Calculated properties

RbBe2F5 (space group C2, #5), neutral H at an interstitial site, 32 atoms per supercell, pure elements as reference by HSE06 -> formation energy E_f 2.52 eV
ordered In0.5Ga0.5As (space group Pmc21, #26), neutral antisite As on the Ga sublattice, 32 atoms per supercell, pure elements as reference by r²SCAN+D3(BJ) -> formation energy E_f 2.21 eV
WAl5 (space group P6322, #182), Zn substitutional on Al (site 1 of 3), on 1 of 40 sublattice sites by r2SCAN -> substitutional energy 0.58 eV
IrPd2Te6 (space group P-31m, #162), (10-10) slab, film thickness 12.3 Å by r²SCAN+SOC -> average DOS within approximately ±0.2 eV of the Fermi level 0.533 states/eV per atom
Hf4ZrCu (space group P4/mmm, #123), Ti substitutional on Zr, on 1 of 4 sublattice sites by SOGGA -> average DOS within approximately ±0.4 eV of the Fermi level 1.095 states/eV per atom
Sc2InN (space group Cmcm), (001) surface, 6.7 Å film by r2SCAN -> specific surface energy 1.08 J m⁻²
barium disulfide (space group C2/c, #15) by PBEsol -> a-axis lattice constant 9.103 Å, b lattice parameter 4.697 Å, lattice parameter c 8.965 Å, crystallographic density Dx 3.948 g/cm³, average nearest-neighbor distance ⟨dNN⟩ 2.445 Å, conventional-cell β 117.9 ° [experiment: a = 9.299, b = 4.736, c = 8.993 Å (diffraction, on the paper's own axes), density = 3.84 g/cm³ (YbS2 type, single crystal, X-ray density, X-ray diffraction)]
SnSi7C2Ge6 (space group Imm2, #44), neutral antisite Sn on the Si sublattice (next to 2 C and 2 Ge), 32 atoms per supercell by GFN1-xTB (tight binding) -> average DOS within approximately ±0.4 eV of the Fermi level 0.316 states/eV per atom
Cd2OSe (space group I-42d, #122) by sX-LDA -> computed width of the largest electronic gap close to EF 0.579 eV, computed E_LUMO − E_HOMO 0.579 eV
Ti2CSb (space group P63/mmc, #194), (10-10) slab, film thickness 8.3 Å by r²SCAN+SOC -> vacuum work function 3.44 eV
BaAuZn2Ga (space group Fmm2, #42) by MACE-MPA-0 (machine-learned potential) (remark: doubtful) -> mean atomic volume 23.1 Å³ per atom
Y5Sn3 (space group I4/mcm, #140) by PBEsol -> mean atomic volume 27.0 Å³ per atom [experiment: Y5Sn3 (P63/mcm): volume = 28.03 Å³/atom (diffraction)]